[r2SCAN+rVV10] CaInN [P4/nmm]: mass density = 5.19 g cm⁻³, E_coh = 3.95 eV atom⁻¹, DOS at the Fermi level = 0.12 per eV per atom
[VASP (PBEsol)] (10-12) twin boundary in Ru with segregated Be: interfacial separation energy = 6.18 J m-2, embrittlement potency = 0.296 eV per solute, segregation energy for the most loosely bound solute = -1.19 eV, grain boundary expansion = 0.310 Å
[r2SCAN+rVV10] TlAsS3 [Immm]: mass density = 4.92 g cm⁻³, energy above the convex hull of competing phases = 72 meV/atom, E_coh = 3.12 eV atom⁻¹
[PBEsol] trigonal Pd₉B [#162]: mass density = 11.53 g cm⁻³, DOS at the Fermi level = 1.36 per eV per atom
[VASP (PBEsol with hybrid band edges)] MoSe2, doped with 10^15.3 cm⁻³ Nb, grown at 675 °C with anion share 0.6 and 10^−0.5 bar of hydrogen, annealed at 650 °C: log10 of the hole concentration in cm⁻³ = 15.27, acceptor depth = 0.147 eV, log10 concentration at the solubility limit (at./cm³) = 20.66, chemical potential excess over saturation = -1.52 eV
[r2SCAN] tetragonal NpCu₂Ge₂ [#139]: net spin moment = 0.00 μB per atom
[PBE] tetragonal BaIr₂Sn₂ [#139], (001) slab: γ_surf = 0.61 J m-2
[r2SCAN] tetragonal Y₂MgNi₂ [#127]: average volume per atom = 20.2 Å3/atom
[r2SCAN] hexagonal LaPt₂In [#194], (10-12) slab, another termination: γ_surf = 1.08 J m-2
[r2SCAN+rVV10] rhombohedral ordered Mg₀.₈Zn₀.₂Cl₂ [#166]: net spin moment = 0.00 μB per atom
[r2SCAN] trigonal Gd₂ThC₂I [#164] (remark: the magnetic order is undecided): maximum magnetic moment on an individual atom = 6.97 μ_B, saturation magnetic polarisation Js = 1.25 T, abs((N_↑ − N_↓)/(N_↑ + N_↓)) at EF = 12 %, lowest energy among non-FM spin configurations, referenced to FM = 1 meV per magnetic atom
[r2SCAN] tetragonal Th₃In₅Po₂ [#139]: net spin moment = 0.00 μB per atom
[VASP (PBEsol)] 575 °C-annealed BP with a BAs content of 40% and silicon doping of 10^17.15 cm⁻³ (growth conditions: 900 °C, anion share 0, 10^−3 bar hydrogen): log10 of the hole concentration in cm⁻³ = 17.09, acceptor depth = 0.0624 eV, chemical potential excess over saturation = -0.680 eV
[PBE] orthorhombic CsBa₄Au₅ [#63]: formation energy = -0.63 eV atom⁻¹
[VASP (PBE)] Sb in Cu at 265 °C: impurity–vacancy binding energy = 0.511 eV, jump-rate prefactor = 3.14 THz, activation energy Q for solute diffusion = 1.40 eV, log₁₀ D_solute (cm²/s) = -15.13
[r2SCAN+rVV10] trigonal barium disilicide, NM calculation: average volume per atom = 25.2 Å3/atom; vs observed: BaSi2 (P-3m1): volume = 25.20 Å³/atom (diffraction)
[r2SCAN+rVV10] hexagonal BaGaGe [#194]: mass density = 5.68 g cm⁻³, energy above the convex hull of competing phases = -6 meV/atom, E_coh = 3.77 eV atom⁻¹, DOS at the Fermi level = 0.41 per eV per atom
[rev-vdW-DF2] Tl3PS4 [I-43m]: average volume per atom = 27.4 Å3/atom; vs observed: Tl3PS4 (Pnma): volume = 26.53 Å³/atom (diffraction)
[VASP (LDA)] GaAs with one Ga atom knocked off its site: activation energy for return = 0.331 eV, pair relaxation volume ΔV_rel = -2.91 Å³
[our DFT code (r2SCAN)] 4H-SiC, doped with 10^20.5 cm⁻³ Al, grown at 2200 °C with anion share 1: log10 of the hole concentration in cm⁻³ = 20.50, log10 concentration at the solubility limit (at./cm³) = 20.65, chemical potential excess over saturation = -0.153 eV
[r2SCAN+rVV10] tetragonal La₃YSb₂ [#115]: formation energy = -1.02 eV atom⁻¹
[r2SCAN+rVV10] monoclinic ordered WSe₁.₅S₀.₅ [#11], (001) slab: E_vac − E_VBM = 5.02 eV
[r2SCAN+rVV10] triclinic Sr(HSeO₃)₂ (strontium hydrogen selenite) [#2]: average volume per atom = 13.4 Å3/atom
[r2SCAN] BN: monolayer hexagonal BN with 2 C and 1 Si added, and 1 B and 1 N removed, structure 1cf736: energy relative to the initial configuration = -2.92 eV